DFT results

Compound	Space group	System	Theory	Remark	Result	observed
lacunar spinel V₄GaSe₈	No. 216	(001) surface, 15.1 Å thick film	HSE06	doubtful	calculated band gap 0.7 eV	bulk V4GaSe8 (cubic lacunar spinel, F-43m): band gap = 0.17 eV (single crystal, 300 K, infrared reflectivity)
Cu2I3	Cc	-	r2SCAN	-	minimum atomic pair distance r_min 2.530 angstrom	-
HfMn₆Sn₆	No. 191	-	PBEsol	-	density of states N(E) averaged over approximately EF ± 0.4 eV 0.541 states/eV per atom; spin polarisation of the electronic states near the Fermi level -1.60 %; largest local spin magnetic moment μ_spin 2.290 μB	ordered moment = 2.18 μB (powder, for Mn, 2 K, neutron diffraction)
L12 TiPt₃	No. 221	Lu_Ti, 1 of 8 replaced	HSE06	doubtful	density of states N(E) averaged over approximately EF ± 0.4 eV 0.209 states/eV per atom	-
Bi₂Se₂Te	-	atomically thin sheet	LDA	doubtful	conduction band minimum below the vacuum level 4.7 eV	-
La₃ScZn₄	No. 123	(110) surface, 12.3 Å thick film	HSE06	doubtful: it includes the strain energy of another functional's geometry	surface energy per unit area 0.8 J/m^2	-
LiH₂SeI	No. 51	neutral Hᵢ, simulation box of 40 atoms	TASK	-	calculated maximum gap around the Fermi energy 2.993 eV; calculated energy separation between the highest filled and lowest empty states 1.259 eV	-
MnAuAg	I4mm	-	HSE06	-	total magnetic moment per atom 1.4 Bohr magnetons per atom	-
V₃Ru	No. 225	(110) surface, 8.4 Å thick film	r2SCAN+SOC	-	calculated band gap 0.0 eV	-
TaMnRh₆	No. 123	Nb_Ta, 1 of 4 replaced	r2SCAN	-	unit cell dimension a 5.430 angstrom; unit-cell edge length c 3.836 angstrom; average bond length at the dopant site (12 nearest neighbors) 2.718 angstrom; change in cell volume per atom 0.018 %	-
Rb₂LiCrBr₆	No. 164	-	r2SCAN+rVV10	-	enthalpy of formation -1.8 eV per atom	-
TaMoSSe₃	No. 156	neutral Taᵢ, simulation box of 48 atoms	PBEsol+DMFT	-	largest long-lived d-shell local moment in the paramagnetic state 0.439 μB; largest instantaneous d-electron local moment 1.824 μB	-
InGa₂AlS₆	No. 15	-	PBEsol	-	bulk modulus K 73 GPa	-
Hf₂CSb	No. 194	(112̄0) surface, 5.1 Å thick film	PBEsol	-	surface energy per unit area 2.1 J/m^2	-
Ag₂BiSbF₈	No. 139	-	PBEsol	-	GH 23.51 GPa; VRH Young's modulus 64.38 GPa; highest zone-center phonon frequency of the computed cell 408.4 cm^-1; ν_VRH 0.369; polycrystalline longitudinal sound velocity 4.153 km/s; transverse sound velocity vt of the polycrystalline aggregate 1.893 km/s	-
IrSn2	Fm-3m	Pd substituting for Sn, 1 in 16	HSE06	-	density of states N(E) averaged over approximately EF ± 0.4 eV 0.397 states/eV per atom	-
Ge₂Si₁₃C	No. 8	P_Si (site 13 of 13), 1 of 39 replaced	PET-OMat-S (machine-learned potential)	-	substitutional energy -0.1 eV	-
Sc₁₃Ag₁₃S₂O₂₄	No. 2	distant dopant pair	HSE06	-	shortest S–S distance 4.795 angstrom	-
Hf₂Ta₃VC₆	No. 12	(100) surface, 14.1 Å thick film	HSE12s	-	calculated band gap 0.0 eV	-
TaMnGe	No. 189	W_Ta, 1 of 9 replaced	r2SCAN	-	density of states N(E) averaged over approximately EF ± 0.4 eV 0.721 states/eV per atom; spin polarisation of the electronic states near the Fermi level -19.24 %; net spin magnetization integrated over the cell 25.29 μB; largest local spin magnetic moment μ_spin 3.107 μB	-
K2PdS2	Immm	(100) surface, 10.8 Å film	LDA	-	IP 3.2 eV	-
Zr₂TiSe₆	No. 162	-	HSE06+D3	-	calculated min. direct gap 1.346 eV	-
MgTaRu2	Fm-3m	(110) surface, 6.6 Å film	PET-OMAD-S (machine-learned potential)	-	surface energy per unit area 2.4 J/m^2	-
BaO6Br2	C2/c	neutral O vacancy (site 2 of 3), 36-atom cell, from the pure elements	HSE06	-	defect formation energy 0.7 eV	-